Simulation summary

ThIrIn [P-62m] | DFT-PBEsol | DOS near E_F (about ±0.2 eV): 0.688 states/eV per atom
ZnTe, (001) plane strained biaxially by +2.25% | DFT-PBEsol | lowest ω_opt(Γ) (< 0 if imaginary): 178.8 cm^-1
TiW2NbCo8 [P3m1] | DFT-r2SCAN (remark: doubtful: it includes the strain energy of another functional's geometry) | heat of formation: 0.01 eV/atom
TiNb3Co4 [P4/mmm] | PW91 | DOS near E_F (about ±0.2 eV): 0.905 states/eV per atom | spin polarization ratio near the Fermi energy: 39.45 % | maximum local spin moment: 1.322 μ_B
TaN [I41md], (001) plane strained biaxially by +2% | SevenNet-0+D3(BJ) (machine-learned potential) | mean atomic volume: 11.0 Å3/atom; vs experiment: unstrained TaN (P6/mmm): volume = 11.31 Å³/atom (diffraction)
Li2Mn3SbO8 [C2/m] | vdW-DF | DOS near E_F (about ±0.4 eV): 0.199 states/eV per atom | spin polarization ratio near the Fermi energy: 22.91 % | maximum local spin moment: 3.574 μ_B
C7Si [P3m1] | PW91 (remark: doubtful: it includes the strain energy of another functional's geometry) | heat of formation: 0.36 eV/atom
Pb2O3 [Cmcm] | r2SCAN+rVV10 (remark: doubtful: it includes the strain energy of another functional's geometry) | heat of formation: -1.24 eV/atom; vs experiment: Pb2O3 (P21/c): formation enthalpy = -491.7 kJ/mol (298 K)